Within r2SCAN+rVV10, ordered ReSe1.5S0.5 [No. 2] is found to have a formation energy of -0.52 eV atom⁻¹.

Zr2Co3Ge4 [No. 64] was studied in r2SCAN, where its formation energy equals -0.47 eV atom⁻¹.

Within r2SCAN, Ta2Ir6B [Fm-3m] is found to have a formation energy of -0.57 eV atom⁻¹.

Within r2SCAN+rVV10, NaMnCl4 [No. 15] is found to have a formation energy of -1.65 eV atom⁻¹.

Within r2SCANh, Bi6MoO12 [R-3] is found to have a formation energy of -1.43 eV atom⁻¹.

Within r2SCANh, La4Sb2O9 [No. 1] is found to have a formation energy of -2.89 eV atom⁻¹.

BaPd2SnAs [No. 129] was studied in r2SCAN, where its formation energy equals -0.80 eV atom⁻¹.

Within r2SCAN, Ba5In4Te4S7 [Imm2] is found to have a formation energy of -1.57 eV atom⁻¹.

Hg2CdSeS2 [No. 36] was studied in r2SCAN+rVV10, where its formation energy equals -0.38 eV atom⁻¹.

Within r2SCAN, D011 NiAl3 is found to have a formation energy of -0.41 eV atom⁻¹. Experimentally, it has a formation enthalpy of -150.6 kJ/mol (orthorhombic, 298 K).

Tb2Fe12P7 [No. 6] was studied in r2SCAN, where its formation energy equals -0.56 eV atom⁻¹.

Within r2SCAN, Ba2CuIrO6 [I4/m] is found to have a formation energy of -1.79 eV atom⁻¹.

Ni5ZnAl2 [No. 65] was studied in r2SCAN, where its formation energy equals -0.45 eV atom⁻¹.

Within r2SCAN+rVV10, PrCu2Si2 [No. 139] is found to have a formation energy of -0.63 eV atom⁻¹.

Within r2SCAN+rVV10, SiS2 [No. 14] is found to have a formation energy of -0.75 eV atom⁻¹. Experimentally, SiS2 (Ibam) has a formation enthalpy of -0.88 eV/atom (298 K, thermochemical tables).

ZrGeTe [No. 129] was studied in r2SCAN+D4, where its formation energy equals -0.91 eV atom⁻¹.